First-principles data

* HfZrCu4 (F-43m): HSE (remark: doubtful: it includes the strain energy of another functional's geometry) formation energy per atom 0.03 eV/atom
* Cs2AuAs (Cmcm): AM05 volume 36.7 A^3/atom
* CV2 (P-3m1): mBEEF volume 10.6 A^3/atom; vs measured: CV2 (Pbcn): volume 10.99 Å³/atom (diffraction)
* CaAgSeI (R-3m): rVV10 direction-averaged hole mass mh (harmonic mean) 0.825 m_e, modulus of rigidity (Hill average) 12.35 GPa, Young's modulus (Voigt–Reuss–Hill average) 32.35 GPa, elastic constant C11 53.84 GPa, elastic constant C12 23.59 GPa
* PdNiSn4 (P4/mmm), external pressure of 2 GPa: r²SCAN unit cell dimension a 4.445 angstrom, unit-cell parameter c 6.374 angstrom, crystallographic density Dx 8.439 g/cm³, avg. NN distance rNN 2.713 angstrom, minimum distance from Ni to its nearest neighbors 2.701 angstrom, distance from nickel to the furthest atom in its first coordination sphere 2.701 angstrom
* ScGaO3 (Pcca): r²SCAN+D3(BJ)-ATM formation energy per atom -2.92 eV/atom
* Au2Al2SeS3 (Cm): HSE volume 24.5 A^3/atom
* Cs2SnGeF2Br4 (Pm): GGA-PBEsol volume 29.5 A^3/atom
* RbCuAg2TeSe (Cm): LDA formation energy per atom -0.28 eV/atom
* LuTi2Ga4 (I4/mmm), [001] axis strained uniaxially by +3.6%: GGA-PBEsol D(E) averaged from about 0.2 eV below to about 0.2 eV above EF 0.841 states/eV per atom, strain energy 9.442 meV atom⁻¹, uniaxial stress (tension positive) 4.878 GPa
* Cd3HgZn3Te7 (R3m): GGA-PBEsol (remark: doubtful: the gap is so narrow that the bands may be inverted) direction-averaged hole mass mh (harmonic mean) 0.116 m_e
* Na2TaBiO6 (R3): GGA-PBEsol formation energy per atom -1.91 eV/atom
* Sc2InN3 (Immm), at 5 GPa: B3PW91 calculated energy band gap 2.57 eV
* SrMg4SO4 (C2/m): r²SCAN (remark: doubtful: the cell and its end members may not have kept one structure) alloy formation enthalpy from the C2/m parent compounds SrMg4S5 and SrMg4O5 99.88 meV atom⁻¹
* CoPt4 (I4/mmm): LDA calculated energy band gap 0.00 eV
* TiV2Cr (P4/mmm): MACE-MPA-0 (machine-learned potential) (remark: doubtful: the cell is unstable against strain in DFT) modulus of rigidity (Hill average) 33.97 GPa, Young's modulus (Voigt–Reuss–Hill average) 94.26 GPa, elastic constant C11 254.3 GPa, elastic constant C12 91.03 GPa, elastic constant C13 95.27 GPa, elastic constant C33 195.2 GPa
* CdTiTeO6 (P312): r²SCAN+rVV10 formation energy per atom -1.97 eV/atom
* Ni2In (Fd-3m): BEEF-vdW (remark: without LO-TO splitting) maximum zone-center phonon frequency (no LO-TO splitting) 306 cm⁻¹
* Cs2Pd2CoS4 (Fmmm): GGA-PBEsol formation energy per atom -0.77 eV/atom
* ZrGe2C3 (Imm2): EV93 direction-averaged hole mass mh (harmonic mean) 0.686 m_e
* TaMo3N4 (P-3m1): HSE calculated energy band gap 0.00 eV
* VIr2Zn (P4/mmm), -2% isotropic strain within the (001) plane: GGA-PBEsol lowest zone-centre optic mode frequency (negative when imaginary) 88.05 cm⁻¹
* A15 Nb3Au, +0.5% isotropic strain within the (110) plane: r²SCAN crystallographic density Dx 11.08 g/cm³, avg. NN distance rNN 2.685 angstrom, minimum distance from Nb to its nearest neighbors 2.604 angstrom, distance from niobium to the furthest atom in its first coordination sphere 3.213 angstrom, lattice strain perpendicular to the (110) planes -0.531 %
* CsAsTe2 (R3m): GGA-PBEsol (remark: doubtful) ε(0) 41.9